Computed values

Q: What does DFT-PBEsol give for LaSnSbSe6 in P312, trigonal?
A: The softest optical mode frequency at q = 0 (negative if unstable) is 20.72 cm⁻¹.

Task: estimate the HISS+SOC result for bcc tantalum metal ([001] axis strained uniaxially by +2%).
Answer: calculated band gap E_g 0.00 eV
In experiments on unstrained Ta (Im-3m), the band gap is 0 eV (a metal, no gap).

Q: What does DFT-r2SCAN give for CrB-type vanadium monoboride in Cmcm, orthorhombic ([010] axis strained uniaxially by -0.8%)?
A: The volume per atom is 8.9 Å³ per atom.
In the lab, unstrained VB (Cmcm) shows a volume of 9.43 Å³/atom (diffraction).

Q: What does SevenNet-0 (machine-learned potential) give for Y2HfInN in P4/mmm, tetragonal?
A: The formation energy per atom is -0.99 eV/atom.

Task: estimate the SOGGA result for MgLa2 in P4/mmm.
Answer: volume per atom 31.0 Å³ per atom

Q: What does DFT-r2SCAN give for BaMgZrSe4 in P4/nbm, tetragonal ((001) plane strained biaxially by +2.4%, remaining dimensions unchanged)?
A: The E(ε) − E(0) is 6.129 meV/atom and the average of the two in-plane principal stresses (tension taken as positive) is 1.188 GPa.

Task: estimate the HSE06+D3(BJ) result for ZnSbS3 in C2/m, monoclinic (remark: doubtful: it relaxed to a cell whose proportions differ from the given one's by over 8%).
Answer: calculated band gap E_g 1.16 eV

Q: What does DFT-r2SCAN give for germanium(IV) nitride in I-43d, cubic?
A: The static k value is 11.1.
When Ge3N4 (phase not stated) is measured, the static permittivity is 6.5 (film).

Q: What does HSE06+D3 give for lithium iodide in P-3m1, trigonal (uniaxial [1-100] strain of +1%, laterally clamped)?
A: The softest optical mode frequency at q = 0 (negative if unstable) is 44.34 cm⁻¹.

Task: estimate the DD-RSH-CAM result for r-boron nitride in R3m, rhombohedral ([11-20] axis strained uniaxially by +2%).
Answer: calculated band gap E_g 6.32 eV
As measured, unstrained BN (3-layer polytype, R3m) has an optical gap of 5.95 eV (8 K, micro-photoluminescence).

Task: estimate the DFT-r2SCAN result for KAg3ZrSe4 in P-43m, cubic ([110] axis strained uniaxially by +0.8%) (remark: without LO-TO splitting).
Answer: top zone-centre optical mode 283 cm⁻¹

Q: What does DFT-PBEsol give for MgZn2SeTe2 in Imm2, orthorhombic?
A: The volume per atom is 27.5 Å³ per atom.

Task: estimate the DFT-PBEsol result for TaNbRu2 in Imma, orthorhombic.
Answer: speed of sound (longitudinal, polycrystalline) 5.162 km s⁻¹, v_t (polycrystal) 2.128 km s⁻¹ and elastic Debye temperature θ_D 287.6 K

Task: estimate the DFT-PBEsol result for Rb2ThCl4IBr in Cm, monoclinic (remark: without LO-TO splitting).
Answer: top zone-centre optical mode 289 cm⁻¹

Q: What does DFT-PBEsol give for Mg3PtCu2 in P4/mmm, tetragonal?
A: The ρλ along the c-axis is 11.21 10⁻¹⁶ Ω m².

Q: What does optB88-vdW give for MgCdSn2P4 in I-4, tetragonal?
A: The calculated band gap E_g is 0.68 eV.